DFT results

* 3R-MoSe2, -3% uniaxial strain parallel to [11-20]: HSE06+D3 (remark: without LO-TO splitting) highest-frequency Γ mode without LO–TO splitting 374 cm^-1 [observed: MoSe2 (2H, P63/mmc): highest zone-centre phonon = 353 cm⁻¹ (few layers, film, 2 layers, 300 K, confocal Raman)]
* La6Al3ZnCd2 (Cmmm): vdW-DF3-opt2 formation enthalpy -0.36 eV atom⁻¹
* Cu2N2C2SO (Pm): DD-r2SCANH computed minimum direct band gap 4.518 eV
* CaZn2In (P4/mmm): LDA (remark: doubtful) mean Fermi speed 7.776 10⁵ m/s
* SrMgAg2 (R-3m): BLYP atomic volume 27.8 Å³/atom
* Al4NiZn3 (P4/mmm): SevenNet-l3i5 (machine-learned potential) modulus of rigidity (Hill average) 12.04 GPa, Young's modulus (Voigt–Reuss–Hill average) 34.66 GPa, elastic modulus C11 128.5 GPa, elastic modulus C12 100.6 GPa, elastic modulus C13 76.79 GPa, elastic modulus C33 107.5 GPa
* AuPt (P-6m2): PET-OMAD-S (machine-learned potential) atomic volume 19.5 Å³/atom
* Zr3MoS4Se2Te2 (P1): HSE06+D3(BJ) largest on-site spin moment 1.364 μB
* YScC (P2/m), +2.4% uniaxial strain parallel to [010]: MVS density of electronic states g(E) within roughly 0.2 eV on either side of the Fermi level 0.603 states/eV per atom
* In2B4As3N3 (P3m1): HSE density of electronic states g(E) within roughly 0.4 eV on either side of the Fermi level 0.105 states/eV per atom
* CuPt (P4/mmm): r²SCAN atomic volume 13.5 Å³/atom
* 4H-SiC, -1.2% (0001) biaxial strain: HSE computed band gap 3.14 eV [observed: unstrained SiC (4H, P63mc): band gap = 3.27 eV (indirect, exciton gap)]
* Rh2CuV (Fm-3m): r2SCAN+SOC mean Fermi speed 2.762 10⁵ m/s
* Li3AgIn2Cl6 (C2): GGA-PBEsol ⟨ε∞⟩ 4.250, n∞ (orientational average) 2.062
* Rb2LaYTe4 (P2/m): TASK (remark: doubtful) average electron effective mass 0.64 m_e
* Cu2CdI4 (P-42m): GGA-PBEsol elastic modulus C13 19.03 GPa, elastic modulus C33 30.24 GPa, elastic modulus C44 13.62 GPa, Hill-averaged Poisson ratio 0.309, isotropic aggregate VP 2.613 km/s, transverse sound velocity vt of the polycrystalline aggregate 1.373 km/s
* MnAu2Ga (Fm-3m): GGA-PBEsol (remark: without LO-TO splitting) highest-frequency Γ mode without LO–TO splitting 171 cm^-1
* Si3Ge4 (R-3m): HSE computed minimum direct band gap 1.440 eV
* TaNiCu (P-6m2): r2SCAN+rVV10 density of electronic states g(E) within roughly 0.2 eV on either side of the Fermi level 0.650 states/eV per atom, mean Fermi speed 4.624 10⁵ m/s, direction-averaged Drude plasma frequency 5.794 eV, unscreened plasma energy in the basal plane 5.266 eV, Drude plasma frequency for light polarized along c 6.726 eV, bulk resistivity × MFP, directional mean 7.832 10⁻¹⁶ Ω m²
* laitakarite (Bi4Se2S): r2SCAN+rVV10 density of electronic states g(E) within roughly 0.2 eV on either side of the Fermi level 0.091 states/eV per atom
* Hg3PClI2 (Pm): SCAN+rVV10 directional harmonic mean hole mass ⟨1/mh*⟩⁻¹ 0.220 m_e
* NaHTe (P21/m): r²SCAN computed minimum direct band gap 2.572 eV
* PtZn2 (P-3m1): HISS lowest optical phonon frequency at Γ (imaginary shown as negative) 88.85 cm^-1
* In5N2P2As (Imm2): HISS computed band gap 0.67 eV
* BiMoN3 (Cmcm), -3% (001) biaxial strain: GGA-PBEsol computed band gap 0.16 eV
* HgYAuGa (F-43m), on the lattice of MgYAuGa: WC (remark: doubtful) mean Fermi speed 8.724 10⁵ m/s
* Mo3P (Pm-3n): r2SCAN+SOC formation enthalpy -0.16 eV atom⁻¹
* Cd3Zn3S2Se4 (P3m1): Stillinger-Weber (force field) modulus of rigidity (Hill average) 34.21 GPa, Young's modulus (Voigt–Reuss–Hill average) 87.43 GPa, elastic modulus C11 115.9 GPa, elastic modulus C12 44.74 GPa, elastic modulus C13 38.50 GPa, elastic modulus C33 115.1 GPa
* Re3SnGe2 (P6/mmm), constrained to the Mn3SnGe2 lattice: PBEsol+SOC density of electronic states g(E) within roughly 0.2 eV on either side of the Fermi level 0.767 states/eV per atom
* Si5C3Sn2 (Imm2): GGA-PBEsol formation enthalpy 0.17 eV atom⁻¹
* AgCuF6 (P312): mTASK directional harmonic mean hole mass ⟨1/mh*⟩⁻¹ 1.555 m_e, largest on-site spin moment 1.007 μB
* In4Al3P6Sb (Cm), [001]–[010] shear strain: +4.5%: HSE lowest optical phonon frequency at Γ (imaginary shown as negative) 56.64 cm^-1